Computed values

## ZnCd3Te4 (P3m1)
DFT (LDA) results
K<sub>0</sub>: 49 GPa

## Sb<sub>2</sub>OSTe (C2/m)
r2SCAN+D3(BJ) results
ρ<sub>calc</sub>: 5.613 g/cm3
average distance from each atom to its closest neighbor: 2.349 Å
length of lattice vector a: 11.76 Å
b: 4.132 Å
c-axis length: 10.48 Å
β (conventional cell): 103.1 degrees

## Cs2NaRhF6 (Fm-3m), +4.5% biaxial strain in the (001) plane
CHGNet 0.3.0 (machine-learned potential) results
strain energy: 8.373 meV atom⁻¹
average in-plane stress (σ<sub>xx</sub> + σ<sub>yy</sub>)/2 (tensile > 0): 1.592 GPa

## SrPdF6 (Fm-3m)
EV93 results
orientationally averaged electronic relative permittivity ε<sub>r</sub>,∞: 2.223
polarization-averaged long-wavelength refractive index: 1.491
refractive index difference n<sub>e</sub> − n<sub>o</sub>: 0.000

## CaO<sub>2</sub> (Cmcm), (001) in-plane biaxial strain of -3%
AM05 results
average volume per atom: 13.5 Å3/atom

## Fr2BaSrF6 (Fm-3m), -2% biaxial strain in the (111) plane
DFT-PBEsol results
remark: doubtful: the cell may not be fully relaxed
strain energy: 2.691 meV atom⁻¹
average in-plane stress (σ<sub>xx</sub> + σ<sub>yy</sub>)/2 (tensile > 0): -0.912 GPa

## AgTlTe (Pnma), +1.6% biaxial strain in the (001) plane
PET-OMat-S (machine-learned potential) results
average volume per atom: 29.3 Å3/atom
observed: unstrained AgTlTe (Pnma): volume = 27.44 Å³/atom (diffraction)

## HgZn<sub>3</sub>O<sub>4</sub> (P-4m2)
MACE-MPA-0 (machine-learned potential) results
K<sub>0</sub>: 115 GPa